Calculations on SnSiC2 [P-3m1] with rev-vdW-DF2 (remark: doubtful) yield a hole mass (harmonic mean over directions) of 0.776 m_e.
With HSE06@PBE, we obtain for Zn3SO2 [Cmc21] (+1.5% biaxial strain in the (001) plane) (remark: doubtful: the step to a band edge, which was taken from another method's bands, may not hold here) a computed band gap of 2.58 eV.
With GGA-PBE, we obtain for BaSrGe$_{2}$O$_{6}$ [P4/mmm] (remark: doubtful) a density of states within about 0.2 eV of the Fermi level of 0.040 states/eV per atom.
With DFT-LDA, we obtain for Ag4CuAl5 [P-6m2] a density of states within about 0.2 eV of the Fermi level of 0.225 states/eV per atom.
With DFT-LDA, we obtain for Mn$_{3}$Pt$_{3}$Ni$_{2}$ [P4mm] (remark: not the ground state) a net moment of 1.27 μB/atom.
With PBE+U, we obtain for Tl2VF5 [Cmcm] a volume of 20.8 Å³/atom.
Calculations on InGa$_{3}$P$_{2}$Sb$_{2}$ [R3m] with r²SCAN (remark: doubtful: it includes the strain energy of another functional's geometry) yield an energy of formation of -0.27 eV/atom.
Calculations on ScCu2AlO4 [C2/m] (+1.5% biaxial strain in the (001) plane) with GGA-PBEsol (remark: doubtful) yield a hole mass (harmonic mean over directions) of 2.931 m_e and an energy relative to the unstrained cell of 4.727 meV/atom.
With r²SCAN, we obtain for AlB2-type niobium diboride an energy of formation of -0.71 eV/atom. When it is measured, the formation enthalpy is -181 kJ/mol, or -0.625 eV/atom (298 K, direct synthesis calorimetry).
Calculations on B$_{2}$PAs [P$\bar{4}$m2] with PBEsol+D3(BJ) yield a shear modulus (Hill average) of 148.1 GPa, a Young's modulus (Hill average) of 340.4 GPa, an elastic constant C11 of 376.4 GPa, an elastic constant C12 of 27.37 GPa and an elastic constant C13 of 82.55 GPa.
Calculations on a sheet of InS with PBE0@PBE yield an ionization energy of 6.52 eV.
Calculations on B2AlSb3 [Imm2] with GGA-PBEsol yield a bulk modulus of 82 GPa.
With r²SCAN, we obtain for hafnium titanate (HfTiO$_{4}$) [Pmc2$_{1}$] ((100) in-plane biaxial strain of -0.75%) a mean electron mass of 1.57 m_e.
With DFT-LDA, we obtain for Sn$_{4}$SSe$_{3}$ [Pm] a hole mass (harmonic mean over directions) of 0.234 m_e.
With GGA-PBE, we obtain for Ag$_{2}$ZnPbS$_{4}$ [I$\bar{4}$2m] ((100) in-plane biaxial strain of +1.2%) an energy relative to the unstrained cell of 0.905 meV/atom and a mean in-plane stress, positive in tension of 0.528 GPa.
With GGA-PBEsol, we obtain for wurtzite MgSe [P63mc] a static permittivity of 7.3.